| formula | symmetry | system | method | remark | result | measured |
|---|---|---|---|---|---|---|
| MnCoPd₃Ni₃ | P4̄m2 | - | PET-OMat-S (machine-learned potential) | without LO-TO splitting | highest-frequency Γ mode without LO–TO splitting 247 1/cm | - |
| GeSi₇ | Amm2 | at 4.5 GPa | PET-OMAD-S (machine-learned potential) | - | frequency of the lowest Γ-point optical mode (negative values denote imaginary frequencies) 69.99 1/cm | - |
| HfSe2 | - | sheet, +4% biaxial strain in its plane | DFT (PBEsol) | - | calculated Eg (direct) 1.518 eV | - |
| NaS | Fm3̄m | - | DFT (PBEsol) | - | volumetric mass density 2.091 g/cc; average nearest-neighbor distance 2.796 Å; a 5.592 Å; closest interatomic contact involving sodium 2.796 Å | NaS (α, Na2O2 type, P-62m): density = 2.01 g/cm³ |
| Ga-II | I4̄3d | +1.6% uniaxial strain along [111], other dimensions held | PET-OMat-S (machine-learned potential) | - | E(ε) − E(0) -0.696 meV/atom; axial stress under uniaxial loading (tensile positive) 0.177 GPa | - |
| Cu₂AuIn | F4̄3m | - | DFT (PBEsol) | without LO-TO splitting | highest-frequency Γ mode without LO–TO splitting 167 1/cm | - |
| tetragonal perovskite SrRuO₃ | I4/mcm | - | DFT (r2SCAN) | - | magnetic moment per atom 0.40 μB/atom | SrRuO3 (orthorhombic perovskite, Pnma): saturation moment per atom = 0.32 μB (single crystal, magnetization) |
| W₂RuAl₅ | P4/mmm | +2.25% shear strain between [100] and [001] | DFT (LDA) | - | electronic DOS in a window of about ±0.2 eV centered on the Fermi energy 0.548 states/eV per atom; shear stress 2.327 GPa | - |
| Ti₃NbAl₂C₂ | P6̄m2 | - | DFT (PBE) | doubtful: it includes the strain energy of another functional's geometry | formation energy from the elements -0.69 eV atom⁻¹ | - |
| B₆N₅Sb | Amm2 | - | DFT (LDA) | - | electronic DOS in a window of about ±0.4 eV centered on the Fermi energy 0.129 states/eV per atom | - |
| Ga4SeS3 | P3m1 | +1.5% biaxial strain in the (0001) plane, other dimensions held | PBE+D3(BJ) | doubtful | E(ε) − E(0) 3.532 meV/atom | - |
| YSc₄N₅ | Immm | -1.6% biaxial strain in the (001) plane | DFT (r2SCAN) | - | a 3.189 Å; b lattice parameter 4.534 Å; cell parameter along the c axis 16.37 Å; volumetric mass density 4.752 g/cc; average nearest-neighbor distance 2.239 Å; shortest Sc–X distance (X in the first shell) 2.225 Å | - |
| InAlAsBi | P3m1 | - | PET-MAD-S 1.6 (machine-learned potential) | - | mean atomic volume 30.3 Å³ per atom | - |
| fcc Ni | - | - | DFT (PBE) | - | electronic DOS in a window of about ±0.2 eV centered on the Fermi energy 1.626 states/eV per atom; mean Fermi speed 2.919 10⁵ m/s; DOS spin polarization near EF -78.95 %; G_Hill 95.82 GPa; Young's modulus E in the Hill approximation 247.4 GPa; second-order elastic constant C11 277.9 GPa | shear modulus = 76 GPa (electroformed), Young's modulus = 200 GPa (fcc, 298 K), C11 = 246.5 GPa (fcc) |
| rhombohedral LaMnO₃ | - | no spin | hybrid DFT (HSE06) | doubtful: it includes the strain energy of another functional's geometry | total energy relative to the ferromagnetically initialized calculation 2574 meV per Mn atom | - |
| CuMnCl₄ | Cmmm | - | DFT (PBE) | doubtful: it relaxed to a cell whose proportions differ from the given one's by over 8% | formation energy from the elements -0.88 eV atom⁻¹ | - |
| TlLi₃Se₂ | Cmme | - | DFT (PBEsol) | - | formation energy from the elements -0.67 eV atom⁻¹ | - |
| rocksalt CaS | Fm3̄m | +4.5% shear strain between [110] and [001] | DFT (PBE) | - | E(ε) − E(0) 4.936 meV/atom; shear stress 1.503 GPa | - |
| GeSi₂C₂Sn | Cm | -0.75% biaxial strain in the (100) plane | DFT (PBEsol) | - | electronic DOS in a window of about ±0.2 eV centered on the Fermi energy 0.122 states/eV per atom; E(ε) − E(0) 1.469 meV/atom; avg. in-plane stress (+ = tension) -2.068 GPa | - |
| Cs₂PbHgBr₆ | P4/mmm | - | SevenNet-0 (machine-learned potential) | - | formation energy from the elements -1.26 eV atom⁻¹ | - |
| AlSb | Cm | started as P1 | DFT (r2SCAN) | doubtful: it includes the strain energy of another functional's geometry | formation energy from the elements 0.13 eV atom⁻¹ | AlSb (zincblende, F-43m): formation enthalpy = -50.4 kJ/mol (298.15 K) |
| Na₂WO₄ | Cmcm | - | DFT (PBE) | - | mean atomic volume 15.9 Å³ per atom | Na2WO4 (Fd-3m): volume = 13.59 Å³/atom (298 K, diffraction) |
| SnSi2Ge3 | I-4m2 | +1.5% biaxial strain in the (001) plane | DFT (PBEsol) | - | E(ε) − E(0) 3.798 meV/atom; avg. in-plane stress (+ = tension) 1.766 GPa | - |
| O3-NaRhO₂ | R3̄m | -1.5% biaxial strain in the (0001) plane | DFT (PBEsol) | without LO-TO splitting | highest-frequency Γ mode without LO–TO splitting 528 1/cm | - |
| Na₃Hg | Fm3̄m | at 4.5 GPa | DFT (PBEsol) | - | frequency of the lowest Γ-point optical mode (negative values denote imaginary frequencies) 100.0 1/cm | - |
| chalcopyrite MgSiN₂ | - | +1% uniaxial strain along [110] | DFT (PBEsol) | - | mean atomic volume 10.6 Å³ per atom | - |
| NiPt | P6̄m2 | - | DFT (PBE) | - | density of states at the Fermi energy 1.701 states/eV per atom; DOS spin polarization near EF -75.87 %; maximum local spin moment 0.811 μ_B | Ni0.5Pt0.5 (alloy, Fm-3m): ordered moment = 0.28 μB (for Ni, magnetic diffuse neutron scattering) |
| GaAlP2 | P3m1 | +1.6% uniaxial strain along [0001] | DFT (r2SCAN) | - | frequency of the lowest Γ-point optical mode (negative values denote imaginary frequencies) 100.9 1/cm | - |
| W₄GaSe₈ | F4̄3m | - | GFN1-xTB (tight binding) | - | calculated electronic band gap 0.00 eV | - |
| CoNiAl₂ | P2/m | - | DFT (PBE) | - | electronic DOS in a window of about ±0.4 eV centered on the Fermi energy 0.553 states/eV per atom; DOS spin polarization near EF 1.96 %; maximum local spin moment 0.231 μ_B | - |
| theta-TaN | P6̄m2 | +3.6% uniaxial strain along [0001], other dimensions held | DFT (r2SCAN) | - | electronic DOS in a window of about ±0.2 eV centered on the Fermi energy 0.028 states/eV per atom; E(ε) − E(0) 35.03 meV/atom; axial stress under uniaxial loading (tensile positive) 27.95 GPa | - |
| TaVO5 | Pmn21 | -3% biaxial strain in the (100) plane | PET-OMat-S (machine-learned potential) | - | mean atomic volume 12.9 Å³ per atom | unstrained TaVO5 (Pnma): volume = 16.19 Å³/atom (diffraction) |